First-principles data

Formula & Space group & System & Functional & Remark & Calculated energy gap [eV] & measured \\
\hline
Pb4As2O & I4mm & on the lattice of Ba4As2O & evGW0@r2SCAN & - & 0.31 & - \\
Cs2AgSbF6 & Fm-3m & - & PBE0 & - & 4.37 & - \\
In7Te & Fm-3m & uniaxial [111] strain of +1.6%, laterally clamped & DFT (PBEsol) & - & 0.00 & - \\
Hf2CAs & P63/mmc & -2% biaxial strain in the (0001) plane & SCAN & - & 0.00 & - \\
TiSrP2O8 & C2/c & - & DFT (PBEsol) & - & 2.87 & TiSrP2O8 (phase not stated): optical gap 3.6 eV (UV absorption edge, UV-Vis absorption) \\
As2S2Se & R3m & - & LAK & - & 1.03 & As2S2Se (amorphous): optical gap 1.79 eV (298 K, glass; edge at 15% transmission, 0.178 cm thick (absorption about 8 cm-1), optical transmission) \\
PdRh4La2As3 & P-4m2 & - & hybrid DFT (HSE06) & - & 0.00 & - \\
ZrP2O6Cl2 & P-3m1 & - & rev-vdW-DF2 & - & 4.02 & - \\
PbGaIO6 & P312 & - & DFT (r2SCAN) & - & 2.31 & - \\
SrNaSb & P63/mmc & +0.5% axial strain in the [1-100] direction & AM05 & - & 0.00 & - \\
FeSbO4 & I41md & no spin & DFT (PBEsol) & - & 0.00 & - \\
ferroelectric LiTaO3 & R3c & +1% uniaxial strain along [1-100] & r2SCAN0 & - & 6.36 & unstrained LiTaO3 (R3c): band gap 4.53 eV (powder, diffuse reflectance) \\
TlU2Se6 & Immm & - & hybrid DFT (HSE06) & - & 0.00 & - \\
Pt7Co2 & P-31m & - & HISS & - & 0.00 & - \\
C10H8As3O6V & C2 & - & HSE06+D3 & doubtful: it relaxed to a cell whose proportions differ from the given one's by over 8% & 2.90 & - \\
PuCaO4 & R-3m & - & DFT (r2SCAN) & doubtful & 0.00 & - \\